compound & space group & system & method & calculated band gap Eg [eV] & lab value \\
\hline
HgTl & Pm-3m & - & HSE03+SOC & 0.00 & - \\
NaAsS2(001) & C2/c & film thickness 11.0 Å & HSE12 & 2.20 & bulk NaAsS2 (P21/c): band gap = 2.23 eV \\
W2TaS6 & Cm & sheet, layer count 1 & HSE06+D3(BJ) & 0.00 & - \\
CaLaAgTe3 & P21/m & (010) surface, 10.8 Å film & HISS+SOC & 1.37 & - \\